First-principles data

When MgCu2-type ZrV₂ is calculated with vdW-DF2, the speed of sound for longitudinal waves is 4.78 km s⁻¹, the S-wave velocity VS is 1.13 km s⁻¹ and the Debye temperature is 147 K. Experimentally, it has a Debye temperature of 219 K (Laves phase, calorimetric).
When AlB2-type niobium diboride (P6/mmm, hexagonal) is calculated with HSEsol, the length of lattice vector a is 3.088 angstrom and the c is 3.267 angstrom. Measurements on it find a = 3.111 Å (hexagonal).
We ran HSEsol on BaMn2P2 (I4/mmm) and found that its K0 is 56 GPa.
We ran revPBE+D3 on orthorhombic BaCoF₄ (Cmc2₁, orthorhombic) and found that its calculated minimum direct band gap is 0.87 eV.
We ran r2SCAN+D4 on orthorhombic Ba₈Sn₄S₁₅ (Pca2₁, orthorhombic) and found that its length of lattice vector a is 28.821 angstrom, its unit-cell parameter b is 8.556 angstrom and its c is 25.496 angstrom.
When orthorhombic ytterbium dichloride (Pbca, orthorhombic) is calculated with PET-OMat (a learned potential that was trained on PBE), at its own relaxed structure and not DFT's, the average volume per atom is 22.6 Å³ per atom. Experimentally, it has a volume of 25.61 Å³/atom (diffraction).
We ran DFT (PBE) on Os (P63/mmc) and found that its shear modulus (isotropic average) is 262 GPa, its isotropic Young's modulus is 645 GPa, its Poisson coefficient ν in the isotropic approximation is 0.231, its elastic tensor component C11 is 733 GPa, its elastic tensor component C12 is 222 GPa and its elastic tensor component C13 is 218 GPa. Measurements on it find a shear modulus of 275.2 GPa (single crystal, Hill average of measured single-crystal constants), a Young's modulus of 675.2 GPa (single crystal, Hill average of measured single-crystal constants), a Poisson's ratio of 0.25 (hexagonal, 293 K), a C11 of 749.5 GPa (single crystal, 300 K), a C12 of 229.9 GPa (single crystal, 300 K) and a C13 of 217.8 GPa (single crystal, 300 K).
When CsCl-type MgAg is calculated with BLYP, the shear modulus (isotropic average) is 23.4 GPa, the isotropic Young's modulus is 61.7 GPa, the Poisson coefficient ν in the isotropic approximation is 0.319, the elastic tensor component C11 is 72.3 GPa, the elastic tensor component C12 is 49.2 GPa and the elastic tensor component C13 is 49.2 GPa. In the lab, it shows a C11 of 84 GPa (B2, single crystal, 298 K) and a C12 of 57.65 GPa (beta', single crystal, 200 K).
We ran B3LYP on corundum-type Mg4Ta2O9 (P-3c1) (on the r2SCAN structure) and found that its calculated VBM–CBM gap is 6.28 eV.
We ran PET-OMat (a learned potential that was trained on PBE), at its own relaxed structure and not DFT's on A15 Zr₃Au and found that its average volume per atom is 21.2 Å³ per atom. In experiments on Zr3Au (Pm-3n), the volume is 20.64 Å³/atom (diffraction).
We ran HSE06+D3 on orthorhombic GdScS₃ (Pnma, orthorhombic) (remark: in its own antiferromagnetic order) and found that its net magnetic moment μ is 0.00 μ_B/atom.
We ran r2SCAN0 on hexagonal close-packed lutecium and found that its average volume per atom is 30.4 Å³ per atom. When it is measured, the volume is 29.50 Å³/atom (diffraction).
We ran HSEsol on hexagonal holmium manganite (P6₃cm, hexagonal) and found that its K0 is 185 GPa.
When cubic neodymium zirconium oxide (Fd-3m, cubic) is calculated with r2SCAN+rVV10, the length of lattice vector a is 10.681 angstrom. As measured, Nd2Zr2O7 (Fd-3m) has a = 10.66 Å (pyrochlore, single crystal, 6 K, neutron diffraction).
We ran r2SCAN meta-GGA on chalcopyrite lithium gallium ditelluride (I-42d, tetragonal) and found that its length of lattice vector a is 6.377 angstrom and its c is 11.821 angstrom. In the lab, it shows a = 6.338, c = 11.701 Å (chalcopyrite, 300 K, powder XRD).
When B2 PdIn is calculated with BLYP, the speed of sound for longitudinal waves is 3.33 km s⁻¹, the S-wave velocity VS is 1.29 km s⁻¹ and the Debye temperature is 161 K.